Simulation summary

compound  symmetry  system  expt.  method  remark  magnetic moment [μB per atom]
Sr3HfMn2O9  P4mm, tetragonal  -0.75% biaxial strain in the (001) plane  -  DFT (PBEsol)  -  0.0
SrV2B2O7  R32  -  -  r2SCAN meta-GGA  -  0.0
Sr2RuTiO6  I4/m, tetragonal  -  -  r2SCAN meta-GGA  -  0.2
B20 MnSi  P213  +1% biaxial strain in the (001) plane  unstrained MnSi (P213): saturation moment per atom = 0.2 μB (below Curie temperature)  TPSS  -  0.5
Gd3MoC7  Cmcm, orthorhombic  -  -  PBE+U  -  2.0
MgCo2  P63/mmc, hexagonal  spins alternating (11-20) planes  -  DFT (PBE)  -  0.0
SrNi2O3  Pmmn, orthorhombic  -  -  PBE+U  -  0.0
ZnMnO3  R-3  -  -  DFT (PBEsol)  -  0.0
Co2Pt2SiGe  P-6m2, hexagonal  -  -  DFT (PBEsol)  -  0.2
CaCoCl5  C2/c, monoclinic  -  -  DFT (PBE)  -  0.1
Gd5Mn2C6  R-3m, rhombohedral  -  -  PBE+U  -  2.7
MnNi6Al  P4/mmm, tetragonal  -  Mn0.5Al0.5Ni3 (alloy, Pm-3m): saturation moment per atom = 0.465 μB (Spontaneous magnetisation extrapolated to 0 K)  r2SCAN meta-GGA  -  0.8
Ba2TiRuO6  P4/mmm  -  -  rSCAN  doubtful  0.2
CrMnO4  Cmmm, orthorhombic  -0.75% uniaxial strain along [100]  unstrained Mn0.5Cr0.5O2 (alloy, orthorhombically distorted rutile, CaCl2 type, Pnnm): saturation moment per atom = 0.107 μB  DFT (PBEsol)  -  0.2
Pb2BiVO6  P4/mmm, tetragonal  -  -  DFT (PBEsol)  not the ground state  0.1
CoFeB  Ima2, orthorhombic  -  -  DFT (PBEsol)  -  1.0